Computed values

formula	space group	system	method	remark	result	experiment
PtCdIn	P4/nmm	-	PET-OMat-S (machine-learned potential)	without LO-TO splitting	top zone-centre optical mode 158 cm^-1	-
CrAu₃	Pm3̄m	-	LDA	-	bulk modulus B_0 175 GPa	-
InGaAs₂	P3m1	-	GGA-PBEsol	without LO-TO splitting	top zone-centre optical mode 244 cm^-1	-
Ru₅Mo₃	P4/mmm	-	HSE06	doubtful: the cell is unstable against strain in DFT	Voigt–Reuss–Hill shear modulus 60.70 GPa; Hill-averaged Young's modulus 170.2 GPa; C11 356.6 GPa; C12 353.1 GPa; C13 205.9 GPa; C33 376.9 GPa	-
HoSI	Pmmn	-	HSE06+D3(BJ)	-	maximum local spin moment 3.954 μ_B	-
SrAg₂S₂	I4/mmm	-	PBEsol+D3	-	C33 142.3 GPa; C44 15.47 GPa; Poisson's ratio (Voigt–Reuss–Hill average) 0.340; isotropic aggregate V_P 4.377 km/s; transverse elastic wave velocity in the polycrystal 2.156 km/s; θ_D from elastic constants 265.8 K	-
Y₂CoNi₃Si₄	P4̄m2	(100)-plane biaxial strain: +0.5%	GGA-PBEsol	-	unit-cell edge length c 9.549 Å; ρ 6.038 g cm⁻³; ⟨d_NN⟩ 2.432 Å; min. Y–1NN distance 2.980 Å; maximum distance from Y to its first-shell neighbors 3.101 Å; out-of-plane strain normal to (100) -0.347 %	-
Y2FeAl4Ge2	I4/mmm	-	SevenNet-0 (machine-learned potential)	without LO-TO splitting	top zone-centre optical mode 326 cm^-1	-
ZnSnCl₆	R3̄	-	WC	-	calculated bandgap energy 1.78 eV	-
AgLuS₂	R3̄m	-	HISS+SOC	-	calculated minimum direct band gap 3.975 eV	-
Sb₄AlN₃As₂	Cm	-	r²SCAN	-	calculated bandgap energy 0.00 eV	-
AgAuCdO₂	C2/c	-	SevenNet-0 (machine-learned potential)	-	bulk modulus B_0 33 GPa	-
ZrTiWTe6	P312	-	mTASK	-	DOS within ~0.4 eV of E_F 0.525 states/eV per atom	-
TiIn2AlO6	R3	+1% biaxial strain in the (0001) plane	LAK	-	DOS within ~0.2 eV of E_F 0.437 states/eV per atom; spin polarisation of the electronic states near the Fermi level 94.60 %; maximum local spin moment 0.804 μ_B	-
Mg2Cd2ZnTe5	Imm2	-	GGA-PBEsol	-	optical extinction coefficient at a wavelength of 193 nm 2.364	-
NaCl-type MgTe	-	-	M11	-	calculated minimum direct band gap 7.810 eV; median of the energy distribution of optical transitions 10.38 eV	MgTe (F-43m): band gap = 3.5 eV (quoted in the Experimental column of Table 1)
Sc₂S₃	Fddd	-	PBE0	-	calculated bandgap energy 2.69 eV	band gap = 2.8 eV
V₂NbIr₃	P4/mmm	-	SevenNet-0 (machine-learned potential)	without LO-TO splitting	top zone-centre optical mode 258 cm^-1	-
YNi3B2	P6/mmm	-	v2-sregTM	-	DOS within ~0.2 eV of E_F 0.615 states/eV per atom	-
HfScAl	P6₃/mmc	-	HSE06	-	E_form -0.25 eV atom⁻¹	-
CuGe4	P3121	-	HSE06	-	atomic volume 18.0 Å³/atom	-
FeNiCu₂	I4̄m2	at the lattice parameters of FePtCu₂	HSE06	-	DOS within ~0.2 eV of E_F 0.226 states/eV per atom; spin polarisation of the electronic states near the Fermi level 4.13 %; maximum local spin moment 3.469 μ_B	-
AsOF	Cc	P = 4 GPa	r2SCAN+D3(BJ)	-	electron effective mass 1.00 m0	-
BiP	C2/m	P = 0.5 GPa	PET-OMAD-S (machine-learned potential)	-	atomic volume 27.5 Å³/atom	-